Computed values

| compound | space group | case | experimental value | functional | remark | result |
|---|---|---|---|---|---|---|
| β-CoGa | - | at a pressure of 6 GPa | - | r2SCAN meta-GGA | - | C44 140.6 GPa; νH 0.322; longitudinal acoustic velocity (polycrystalline average) 6.076 km s⁻¹; transverse acoustic velocity vT in polycrystalline form 3.111 km s⁻¹; ΘD (elastic) 463.9 K |
| NaLi3Sr2S4 | Cm, No. 8 | - | - | r²SCAN+rVV10 | doubtful: it includes the strain energy of another functional's geometry | ΔHf -1.87 eV/atom |
| Ta3Pd | Pm-3n, No. 223 | - | - | PET-OMAD-S (machine-learned potential) | - | modulus of rigidity (Hill average) 95.68 GPa; Young's modulus (Voigt–Reuss–Hill average) 248.1 GPa; C11 393.2 GPa; C12 107.9 GPa; C44 72.86 GPa; νH 0.296 |
| Ti3Ni2Ga | P4/mmm, No. 123 | fixed Sc3Ni2Ga cell | - | WC | - | near-Fermi-level density of states (DOS, window half-width ≈ 0.2 eV) 1.317 states/eV per atom; spin polarization ratio near the Fermi energy 10.79 %; largest local magnetic moment (spin contribution) 0.608 Bohr magnetons |
| beta-TaNO | P2_1/c, No. 14 | +1% (001) biaxial strain | unstrained TaNO (P21/c): volume 10.76 Å³/atom (diffraction) | r2SCAN meta-GGA | - | volume per atom 10.8 Å³/atom |
| YCuSTe | R-3m, No. 166 | - | - | HSE06 hybrid DFT | - | lowest ω_opt(Γ) (< 0 if imaginary) 28.52 cm-1 |
| CsKRbIrH6 | F-43m | - | - | RPA@r²SCAN | doubtful: the cell and its end members may not have kept one structure | excess enthalpy over a mechanical mixture of Fm-3m Cs2RbIrH6 and Fm-3m K2RbIrH6 6.161 meV per atom |
| MgSnN2 | R3m, No. 160 | - | - | DFT (PBEsol) | - | modulus of rigidity (Hill average) 55.34 GPa; Young's modulus (Voigt–Reuss–Hill average) 144.2 GPa; C11 227.1 GPa; C12 86.48 GPa; C13 59.96 GPa; C33 228.6 GPa |
| PdInNiSn2 | P3m1 | - | - | SevenNet-0 (machine-learned potential) | - | ΔHf -0.28 eV/atom |
| Ga4AlBN6 | R3, No. 146 | - | - | DFT (PBEsol) | - | volume per atom 10.2 Å³/atom |
| Ti4AuSiC2 | P-6m2 | - | - | DFT (PBEsol) | doubtful: the average over energy may be far from the value at the Fermi level itself, and can even change the other way | near-Fermi-level density of states (DOS, window half-width ≈ 0.2 eV) 0.585 states/eV per atom |
| Rh3Ga2Al | P4/mmm, No. 123 | - | - | BEEF-vdW | - | volume per atom 14.0 Å³/atom |